Computed values

According to rVV10, C14H14N4O6 [P-1] has a volume of 9 Å³ per atom. In experiments on C14H14N4O6 (P-1), the volume is 9.58 Å³/atom (150 K, diffraction). At the GGA-PBEsol level, AlIn2TiO6 [R3] ((0001) in-plane biaxial strain of +1%) shows a volume of 11 Å³ per atom.